formula  system  experimental value  functional  volume [Å³/atom]
A15 V₃Ir  under biaxial strain of +3.6% in the (111) plane  unstrained V3Ir (Pm-3n): volume 13.70 Å³/atom (diffraction)  r²SCAN  14.0